Computed values

Ni4MgPb (P-6m2), pressure: 10 GPa by PBEsol -> volume per atom 13 Å³/atom
ordered In0.5Ga0.5Sb (P3m1) by WC -> volume per atom 32 Å³/atom
AgCuIn (Imm2), pressure: 3 GPa by PBEsol -> volume per atom 16 Å³/atom
delta-TaN by r2SCAN -> volume per atom 11 Å³/atom [expt.: TaN (P6/mmm): volume 11.28 Å³/atom (diffraction)]
NbPdCo2Si4 (Pm), at 8 GPa by PET-MAD-S 1.6 (machine-learned potential) -> volume per atom 12 Å³/atom
CaGeH4 (P-6m2) by LDA -> volume per atom 9 Å³/atom
MnCoSn4 (I422) by MACE-MPA-0 (machine-learned potential) -> volume per atom 20 Å³/atom
KScO2 (R-3m), -0.8% biaxial strain in the (0001) plane by MACE-MPA-0 (machine-learned potential) -> volume per atom 14 Å³/atom